| Formula | Space group | expt. | Functional | Result |
|---|---|---|---|---|
| CuPt3O4 | Cmmm, No. 65 | - | r2SCAN+rVV10 | E_form -0.6 eV atom⁻¹ |
| ScGaAs2 | Pmc2_1, No. 26 | - | an optimally tuned hybrid (PBE-based) | tuned short-range exact-exchange mixing parameter 24.3 %; mean-square spread of the Wannier orbital chosen for optimal tuning 3.11 Å² |
| Ag2CrIO6 | R3, No. 146 | - | r2SCAN | cell volume per atom 13 Å³ per atom |
| Co2FeGa | Fm-3m | volume = 11.80 Å³/atom (diffraction) | r2SCAN | cell volume per atom 11 Å³ per atom |
| Hf(TeO3)2 | Pa-3, No. 205 | - | r2SCAN+rVV10 | crystallographic density Dx 5.26 g/cc; formation energy ΔEcp relative to the most competing phases 65 meV/atom; crystal binding energy relative to isolated atoms 5.19 eV atom⁻¹ |
| SrCu10O6 | C222 | - | r2SCAN+U | crystallographic density Dx 5.67 g/cc; formation energy ΔEcp relative to the most competing phases 27 meV/atom |
| Cu2GaAl3 | P-4m2, No. 115 | - | r2SCAN | bulk elastic modulus 105 GPa |
| Ti2V3C5 | R-3m, No. 166 | - | r2SCAN | magnetic moment 0.0 Bohr magnetons per atom |